- La₂MgGa₂O₇ in P4̄2₁m: r2SCAN meta-GGA E_form -2.91 eV/atom
- SiO2: α-quartz with 2 B and 3 O added, in charge state −2, structure b60a63: PBEsol E − E_initial -2.40 eV
- KLaBe3O5 in P321: HSE06 hybrid DFT theoretical minimum direct energy gap 1.72 eV
- B2 MgRh: DFT (PBE) net spin moment 0.00 Bohr magnetons per atom
- fluorite-type PtGa2 in Fm-3m: r2SCAN meta-GGA V/N 17.4 Å³/atom; vs experiment: volume 17.21 Å³/atom (diffraction)
- L21 Pd₂ZrIn(111): r2SCAN meta-GGA surface energy 1.56 J/m2
- RhBO₃ in R3̄c: r2SCAN+rVV10 net spin moment 0.00 Bohr magnetons per atom
- Tl₈Si₃Te₃S₇ in P1: r2SCAN+rVV10 E_form -0.50 eV/atom
- 4H-SiC crystal grown at 1625 °C (anion share 0.2) with Al incorporated at 10^18.4 cm⁻³: r2SCAN log₁₀(p/cm⁻³) 17.75, log₁₀(compensating charge density/cm⁻³) 12.52, dopant chemical potential relative to saturation -1.07 eV
- Si: the Si(001) surface with 3 Ge and 1 Si added, structure c993c0: PBEsol E − E_initial -1.51 eV
- CsYbP in P4/nmm: HSE06 hybrid DFT theoretical minimum direct energy gap 1.38 eV
- NiP in P6₃/mmc: r2SCAN meta-GGA net spin moment 0.00 Bohr magnetons per atom
- YTi₆Rh₃ in Pmma: r2SCAN meta-GGA ρ 6.64 g/cc, ΔE vs. competing phases 26 meV per atom, crystal binding energy relative to isolated atoms 5.43 eV/atom, density of states at the Fermi level 0.73 per eV per atom
- K₄Na₅Lu₉O₁₈ in P3̄m1: r2SCAN meta-GGA static dielectric constant for point-charge screening 13.3
- SrTiO3 in R-3c: evGW0 from r2SCAN Eg^dir (evGW₀) 4.08 eV; vs experiment: SrTiO3 (cubic perovskite): smallest direct gap 3.75 eV (Γ-Γ)
- NbNiB(010) in Cmcm: RPBE H adsorption energy (RPBE) -0.58 eV, adsorption energy of CH₃ calculated with the RPBE functional 0.53 eV, RPBE adsorption energy difference ΔE_H − ΔE_CH₃ -1.12 eV